Calculated properties

Crystal & Symmetry & System & Method & Remark & Result & expt. \\
\hline
tungsten disulfide (WS$_2$) & P6$_3$/mmc & freestanding sheet, 2 ML & HSE & - & ionisation energy 5.69 eV & WS2 (R3m): ionisation energy = 5.74 eV (film, 1 layer) \\
MnAsO3 & R3m & (11-20) surface, 8.2 Å film & GGA-PBEsol & doubtful & density of states N(E) averaged over approximately E$_F$ ± 0.2 eV 0.096 states/eV per atom; spin polarization near the Fermi level 98.25 % & - \\
PtGe4 & P4/nbm & - & PET-MAD-S 1.6 (machine-learned potential) & - & heat of formation 0.00 eV/atom & - \\
barium disilicide (BaSi$_2$) & P6/mmm & (11$\bar{2}$0) face, t$_{film}$ = 8.2 Å & GGA-PBEsol & - & density of states N(E) averaged over approximately E$_F$ ± 0.2 eV 0.305 states/eV per atom & - \\
willemite-II silicon nitride & - & indium-for-silicon substitution, on 1 of 12 sublattice sites & GGA-PBE & - & computed maximum gap around the Fermi energy 3.608 eV; computed energy gap between occupied and unoccupied states 0.000 eV & undoped Si3N4 (amorphous): band gap = 5.0 eV (approximate value) \\
SnSi3 & P21/m & Bi substituting for Sn, 1 in 8 & r²SCAN & - & density of states N(E) averaged over approximately E$_F$ ± 0.4 eV 0.194 states/eV per atom & - \\
Sn$_2$Si$_3$Ge$_5$ & Imm2 & phosphorus-for-germanium substitution (next to 4 Si), with 10% phosphorus & mBJ & - & computed energy gap between occupied and unoccupied states 0.000 eV & - \\
Cd4TeS3 & P-43m & - & Stillinger-Weber (force field) & - & bulk modulus B 56 GPa & - \\
ScHgGaO$_4$ & R3m & - & GGA-PBEsol & - & lowest optical-branch frequency at the BZ center (negative for an imaginary mode) 14.22 cm-1 & - \\
CaIn$_2$ & P6$_3$/mmc & (11$\bar{2}$0) face, t$_{film}$ = 4.9 Å & LDA & doubtful: it includes the strain energy of another functional's geometry & surface energy 1.01 J/m2 & - \\
delta′-NbN & P63/mmc & (10-10) surface, 7.7 Å film & rev-vdW-DF2 & - & work function 3.89 eV & NbN (phase not stated): work function = 3.92 eV \\
Y2Lu2S3O3 & C2 & - & r²SCAN & - & crystallographic density D$_x$ 5.594 g cm⁻³; mean nearest-neighbour distance 2.280 Å; lattice constant a 10.98 Å; cell length b 6.279 Å; lattice constant c 7.068 Å; angle β between the conventional lattice vectors a and c 125.0 ° & - \\
antifluorite magnesium germanide & Fm$\bar{3}$m & tin-for-germanium substitution, on 1 of 8 sublattice sites & HSE & - & computed maximum gap around the Fermi energy 0.369 eV; computed energy gap between occupied and unoccupied states 0.369 eV & undoped Mg2Ge (Fm-3m): band gap = 0.53 eV (300 K, indirect) \\
HfZr$_2$TiO$_8$ & P$\bar{4}$2m & - & HSE & - & computed energy band gap 5.07 eV & - \\
W$_4$SSe$_7$ & P3m1 & neutral sulfur antisite on the selenium site (site 6 of 7), 36-site supercell & PBE+D3(BJ) & - & computed maximum gap around the Fermi energy 0.757 eV; computed energy gap between occupied and unoccupied states 0.757 eV & - \\
Mg$_2$CdCuZn$_4$O$_8$ & Pm & - & SevenNet-0 (machine-learned potential) & - & mean atomic volume 12.8 Å³ per atom & - \\
carbon (C) & - & nitrogen at a substitutional site in a sheet, with 12.5% nitrogen & GGA-PBEsol & doubtful & net magnetic moment of the simulation cell (spin only) 0.165 μB; highest spin moment of any atom 0.013 μB & - \\
MgZnO$_2$ & P4/mmm & (110) face, t$_{film}$ = 8.5 Å & GGA-PBEsol & - & ionisation energy 4.57 eV & - \\
sinoite (disilicon dinitride oxide) & - & (010) face, t$_{film}$ = 5.5 Å & GGA-PBE & - & ionisation energy 6.56 eV & - \\
In2AlSb3 & P3m1 & (11-20) surface, 9.1 Å film & GGA-PBEsol & - & surface energy 0.46 J/m2 & - \\
Ge$_3$As$_4$ & P31c & oxygen-for-arsenic substitution (site 2 of 4), on 1 of 16 sublattice sites & GGA-PBE & doubtful: it includes the strain energy of another functional's geometry & ΔE$_{sub}$ -1.24 eV & - \\
Ta$_3$NbN$_4$O$_4$ & P1 & - & HSE06@PBE & - & computed energy band gap 3.38 eV & - \\
ZnCd$_2$WN$_4$ & Pc & - & r²SCAN & - & hole eff. mass (directional harmonic avg.) 1.287 m_0; enthalpy of mixing ΔH$_{mix}$ from the Pmn21 end members Zn$_3$WN$_4$ and Cd$_3$WN$_4$ -1.494 meV per atom & - \\
Sc$_3$AlN$_4$ & I4/mmm & (100) face, t$_{film}$ = 8.8 Å & r²SCAN & - & electron affinity χ 2.83 eV & - \\
Pt$_5$Cu$_3$Al$_2$ & C2/m & zinc-for-platinum substitution (next to 2 Al, 4 Cu and 6 Pt), with 20% zinc & GGA-PBEsol & - & density of states N(E) averaged over approximately E$_F$ ± 0.4 eV 0.477 states/eV per atom & - \\
Sb$_2$Se$_2$Te & R3m & freestanding sheet, 1 monolayer & PBE+D3(BJ) & - & heat of formation -0.15 eV/atom & - \\
potassium chloride (KCl) & - & - & r²SCAN & - & mean atomic volume 31.1 Å³ per atom & volume = 31.08 Å³/atom (298 K, diffraction) \\
HfZrN2 & P4/mmm & - & GGA-PBEsol & - & density of states N(E) averaged over approximately E$_F$ ± 0.4 eV 0.315 states/eV per atom; enthalpy of mixing ΔH$_{mix}$ from the Fm$\bar{3}$m end members HfN and ZrN 2.890 meV per atom & - \\
InGaAlP$_3$ & Cm & (010) face, t$_{film}$ = 6.0 Å & PET-MAD-S 1.6 (machine-learned potential) & - & surface energy 0.90 J/m2 & - \\
Mg$_2$ZnO$_3$ & Immm & (001) face, t$_{film}$ = 18.2 Å & r²SCAN & - & ionisation energy 4.57 eV & - \\
BaNiS$_2$ & P4/nmm & aluminum-for-nickel substitution, with 25% aluminum & r²SCAN & - & density of states N(E) averaged over approximately E$_F$ ± 0.4 eV 0.229 states/eV per atom; spin polarization near the Fermi level -51.35 % & - \\
ZrTaC$_2$ & R$\bar{3}$m & - & GGA-PBEsol & - & mean atomic volume 11.8 Å³ per atom & - \\